Simulation summary

LDA run on Sb2AuTe4 in P3m1 finished: mean atomic volume = 30.3 Å3/atom
rev-vdW-DF2 run on CrSCl in Pmmn, -1% equibiaxial strain in (001) finished: mean atomic volume = 19.6 Å3/atom
PBEsol run on W3CrO12 (tungsten chromium oxide) in I4mm finished: mean atomic volume = 13.6 Å3/atom
r²SCAN run on Rh-Ir-In-Sn compound Rh2Ir4In7Sn in Pm finished: mean atomic volume = 20.5 Å3/atom
PBEsol run on Ba2PtNiS6 (barium platinum nickel sulfide) in Fm-3m finished: mean atomic volume = 20.5 Å3/atom
HSE06 run on BaZrHf2O7 (barium zirconium hafnium oxide) in C2 finished: mean atomic volume = 13.2 Å3/atom
rev-vdW-DF2 run on cinnabar (HgS) in P3221 finished: mean atomic volume = 24.1 Å3/atom; vs experiment: volume = 23.55 Å³/atom (diffraction)
PBEsol run on BaSnO3 in R-3 finished: mean atomic volume = 16.0 Å3/atom; vs experiment: BaSnO3 (Pm-3m): volume = 13.87 Å³/atom (diffraction)